| Formula | Space group | Method | Formation energy from the elements [eV atom⁻¹] | lab value |
|---|---|---|---|---|
| LaHgGaTiO6 | Pc, No. 7 | r2SCANh | -2.6 | - |
| HfBeSi | I41md | r2SCAN+rVV10 | -0.7 | - |
| BaSn5S6 | P21, No. 4 | r2SCAN+rVV10 | -0.8 | - |
| Na2YO2 | P-3m1, No. 164 | r2SCAN+rVV10 | -2.4 | - |
| Cr3SiB4 | Pmmm, No. 47 | DFT (r2SCAN) | -0.3 | - |
| PdS2 | Pnnm | DFT (r2SCAN) | -0.3 | PdS2 (Pbca): formation enthalpy -78 kJ/mol, or -0.27 eV per atom (give or take 0.044, at 298 K) |
| Ti2SiN | R-3m, No. 166 | DFT (r2SCAN) | -1.2 | - |
| ZrRhSn | F-43m, No. 216 | DFT (r2SCAN) | -0.8 | - |
| ZnSi2CN2 | I-4m2, No. 119 | DFT (r2SCAN) | -0.7 | - |
| TiV2C3 | P-3m1 | DFT (r2SCAN) | -0.7 | - |
| Tl2S5 | P212121, No. 19 | r2SCAN+rVV10 | -0.2 | - |
| Cs2BeTiO4 | F-43m, No. 216 | DFT (r2SCAN) | -2.7 | - |